DFT results

r²SCAN+rVV10 predicts that a Pb atom occupying an Al lattice site (next to 1 In and 3 Se) in AlGa₂InSe₄ in P3m1 (1 of 6 replaced) (remark: doubtful) has a total magnetic moment per cell of 0.125 μ_B and a largest on-site spin moment of 0.017 μ_B.
DFT-HSE06 gives a (112̄0)-oriented surface of CdS₂Sn in P6₃mc (d_slab = 4.0 Å) a mean nearest-neighbor separation of 2.511 Å, an extent of the slab's atomic coordinates along the surface normal of 2.692 Å and a minimum atomic pair distance r_min of 2.457 Å.
DFT-HSE06 gives Ge₉Si₂Sn₃ in P1 a computed widest DOS gap near the Fermi level EF of 0.519 eV and a computed electronic gap between occupied and empty levels of 0.519 eV.
DFT-r2SCAN predicts that Ca3Fe3Si2SbO14 in P321 (remark: not the ground state) has an a of 8.127 Å and a cell length c of 5.068 Å. In the lab, it shows a = 8.112, c = 5.057 Å (langasite, 300 K, x-ray powder diffraction).